Calculated properties

Calculations on orthorhombic SnBr2 (tin dibromide) [Pnma, No. 62] (-3.6% biaxial strain in the (001) plane, other dimensions held) with HSE06@PBE yield a theoretical E_gap of 2.9 eV. In the lab, unstrained SnBr2 (Pnma) shows a band gap of 3.4 eV.

With PBE, we obtain for auricupride (Cu3Au) (+2.25% shear strain between [110] and [001]) a theoretical E_gap of 0.0 eV. Experiment gives unstrained Cu3Au (Pm-3m) a band gap of 0 eV (a metal, no gap).

With PBEsol, we obtain for orthorhombic Ti2LuCsO6 [Amm2, No. 38] (at 4.5 GPa) a theoretical E_gap of 2.2 eV.

With PW91, we obtain for orthorhombic Ga (elemental gallium) [Cmce, No. 64] (-0.8% uniaxial strain along [010]) a theoretical E_gap of 0.0 eV. Experiment gives unstrained Ga (Cmce) a band gap of 0 eV (a metal, no gap).